DFT results

formula & symmetry & system & theory & remark & result & measured \\
\hline
ScZr$_{3}$In$_{3}$ & #176 & (0001) slab, 9.8 Å thick film & GGA-PBEsol & - & surface energy σ 1.3 J m-2 & - \\
MgCuP & #216 & (110) slab, 4.1 Å thick film & optB88-vdW & - & electron affinity 3.0 eV & - \\
Ta$_{4}$Ru$_{5}$Zn & #123 & - & r²SCAN & doubtful & near-Fermi-level density of states (DOS, window half-width ≈ 0.2 eV) 0.784 states/eV per atom & - \\
YScSe$_{2}$ & #160 & (11-20) slab, 9.6 Å thick film & r²SCAN & - & near-Fermi-level density of states (DOS, window half-width ≈ 0.2 eV) 0.589 states/eV per atom & - \\
Ca$_{2}$CuO$_{3}$ & #71 & zinc at the copper position (Zn$_{Cu}$), site fraction 1/5 & HSE & - & near-Fermi-level density of states (DOS, window half-width ≈ 0.4 eV) 0.065 states/eV per atom & - \\
Zr$_{5}$C$_{4}$N & #12 & germanium at the carbon position (Ge$_{C}$) (site 2 of 2), site fraction 1/12 & HISS & - & near-Fermi-level density of states (DOS, window half-width ≈ 0.4 eV) 0.131 states/eV per atom & - \\
Y$_{8}$InSe$_{4}$ & #87 & (101) slab, 7.5 Å thick film & r²SCAN & - & near-Fermi-level density of states (DOS, window half-width ≈ 0.2 eV) 0.708 states/eV per atom & - \\
NiSn$_{2}$ & #62 & (010) slab, 6.0 Å thick film & HSE & doubtful & near-Fermi-level density of states (DOS, window half-width ≈ 0.2 eV) 0.452 states/eV per atom & - \\
KCoCl$_{3}$ & - & thin (10-10)-oriented layer, ≈12-Å-thick layer, indices in the ordered crystal's lattice basis & HISS & - & largest single-site spin moment (m$_{max}$) 2.701 μ_B & - \\
tetragonal VIr & - & zinc at the vanadium position (Zn$_{V}$), site fraction 1/16 & GGA-PBEsol & - & substitutional energy 0.7 eV & - \\
MoIr$_{6}$Ga & #123 & - & HSE & - & compression modulus 343 GPa & - \\
CaY$_{8}$ & #139 & neutral yttrium-site vacancy (V$_{Y}$) (next to 2 Ca and 10 Y), 27-atom supercell, Y-rich conditions & HSE & doubtful: it includes the strain energy of another functional's geometry & E$_{form}$ 1.4 eV & - \\
PdPtAs$_{4}$ & #14 & (001) slab, 6.0 Å thick film & optB88-vdW & - & ionization energy 5.2 eV & - \\
PdAgSn$_{2}$ & #164 & - & GGA-PBEsol & - & enthalpy of formation -0.3 eV/atom & - \\
Bi$_{4}$Si$_{3}$O$_{12}$ & #220 & - & PBE0 & - & theoretical largest E$_{g}$ near the Fermi energy 6.121 eV; theoretical HOMO-LUMO gap 6.121 eV & optical gap = 4.35 eV (single crystal, transmission cut-off wavelength) \\
SrRuRhP$_{2}$ & #119 & (100) slab, 5.9 Å thick film & LDA & - & near-Fermi-level density of states (DOS, window half-width ≈ 0.2 eV) 0.707 states/eV per atom & - \\